DFT results

When orthorhombic NdGeF (Cmcm) is calculated with r2SCAN, the heat of formation is -2.42 eV/atom. We ran r2SCAN on cubic magnesium aluminum oxide MgAl5O8 (F-43m) and found that its heat of formation is -3.00 eV/atom. We ran r2SCAN on tetragonal Ac-Pt-Al compound AcPtAl3 (I4mm) and found that its heat of formation is -0.87 eV/atom. When hexagonal scandium rhodium germanide ScRhGe (P-62m) is calculated with r2SCAN, the heat of formation is -1.06 eV/atom. When TlIBr (Pnna) is calculated with r²SCAN+rVV10, the heat of formation is -0.58 eV/atom. Experimentally, GaTe (C2/m) has a formation enthalpy of -78.8 kJ/mol (298 K, calorimetry). We ran r²SCAN+rVV10 on rock salt gallium telluride (Fm-3m) and found that its heat of formation is -0.23 eV/atom. Experiment gives SrAl2O4 (P21) a formation enthalpy of -2325 kJ/mol (298 K, Barin's thermochemical tables). When SrAl2O4 (P21) is calculated with r2SCAN, the heat of formation is -3.32 eV/atom. We ran r2SCAN on monoclinic BaAlO(BO3) (C2/c) (no spin) and found that its heat of formation is -3.11 eV/atom. We ran rev-vdW-DF2 on BiTeS4 (P2/m) and found that its heat of formation is -0.04 eV/atom. When monoclinic lanthanum osmium silicide La4OsSi (P21/m) is calculated with r2SCAN, the heat of formation is -0.39 eV/atom. When orthorhombic titanium zinc boride Ti3ZnB4 (Pmmm) is calculated with r2SCAN, the heat of formation is -0.89 eV/atom. We ran PBE0 on tetragonal hafnium zirconium oxide HfZr3O8 (I-42m) and found that its heat of formation is -3.59 eV/atom. We ran r2SCAN on rhombohedral sodium palladium telluride NaPd2Te3 (R-3m) and found that its heat of formation is -0.52 eV/atom. When CaLa2S4 (I-42d) is calculated with r²SCAN+rVV10, the heat of formation is -2.52 eV/atom. We ran r2SCAN on cubic titanium gallium nitride Ti3Ga2N (P4132) and found that its heat of formation is -1.01 eV/atom. We ran r2SCAN on orthorhombic titanium germanide Ti3Ge (Cmcm) and found that its heat of formation is -0.46 eV/atom.